We ran MACE-MPA-0 (machine-learned potential) on WIrNi4 (space group F-43m) (-1.5% biaxial strain in the (001) plane) and found that its volume is 12 Å³/atom.
We ran DFT-r2SCAN on vanadium monoselenide (space group P6₃/mmc) (under uniaxial strain of +0.8% in the [11̄00] direction) (remark: not the ground state) and found that its net moment is 1.5 μB/atom.
We ran DFT (LDA) on Co₂TiB₄ (space group Immm) and found that its density of states within about 0.2 eV of the Fermi level is 0.462 states/eV per atom.
When MgLaNi2Sb2 (space group P-3m1) is calculated with PET-OMat-S (machine-learned potential), the lowest optical phonon at the zone centre (negative if imaginary) is 74.96 cm⁻¹.
When SnCo₂Pt₅ (space group I4/mmm) is calculated with WC, the density of states within about 0.2 eV of the Fermi level is 0.911 states/eV per atom, the spin polarisation near the Fermi level is -48.04 % and the largest spin moment on one atom is 1.895 μB.
When Mo₂NbTiO₆ (space group R3) (pressure: 2.5 GPa) is calculated with DFT-PBEsol, the density of states within about 0.2 eV of the Fermi level is 0.682 states/eV per atom, the spin polarisation near the Fermi level is -12.20 % and the largest spin moment on one atom is 0.359 μB.
When wurtzite cadmium(II) sulfide (space group P6₃mc) is calculated with DFT-PBEsol, the lattice constant a is 4.130 Å, the lattice constant c is 6.721 Å, the density is 4.833 g/cm³, the mean distance to the nearest neighbour is 2.525 Å, the shortest distance from Cd to its first shell of neighbours is 2.525 Å and the longest distance from Cd to its first shell of neighbours is 2.530 Å. In the lab, it shows a = 4.136, c = 6.714 Å (hexagonal, 300 K) and a density of 4.8 g/cm³ (hexagonal).
We ran DFT-r2SCAN on Fe₃GeO₄ (space group I4̄2m) (pressure: 1.5 GPa) (remark: not the ground state) and found that its change in volume is -1.050 %.
We ran DFT-r2SCAN on Al₃Ti₅C (space group P6₃/mcm) and found that its density of states within about 0.4 eV of the Fermi level is 0.820 states/eV per atom.
We ran optPBE-vdW on AlMn₃Zr₂ (space group R3̄m) (pressure: 5 GPa) and found that its density of states within about 0.2 eV of the Fermi level is 1.058 states/eV per atom.
We ran DFT-r2SCAN on BeMgSe₂ (space group I4̄2d) and found that its volume is 21 Å³/atom.
We ran MN15 on post-perovskite MgGeO3 (space group Cmcm) (-1% biaxial strain in the (001) plane) and found that its computed band gap is 7.3 eV. Experiment gives unstrained MgGeO3 (Pbca) an optical gap of 5.68 eV (polycrystal, 295 K, diffuse reflectance).
When AuCoVNb₅ (space group Pmm2) is calculated with DFT-HSE06, the density of states within about 0.2 eV of the Fermi level is 0.833 states/eV per atom.
When GaPt₂PdSc₄ (space group R3̄m) (under uniaxial strain of +1.5% in the [0001] direction) is calculated with r²SCAN+SOC, the computed band gap is 0.0 eV.
When As₄GeS₈ (space group F4̄3m) (pressure: 4.5 GPa) is calculated with DFT-HSE06, the onset of strong absorption (10 per μm) is 2.259 eV, the reflectance at 589 nm is 38.65 %, the refractive index at 589 nm is 4.282, the extinction coefficient at 589 nm is 0.144, the refractive index at 193 nm is 1.480 and the extinction coefficient at 193 nm is 2.344.
We ran vdW-DF2 on KCrO2 (space group C2/m) and found that its net moment is 0.0 μB/atom.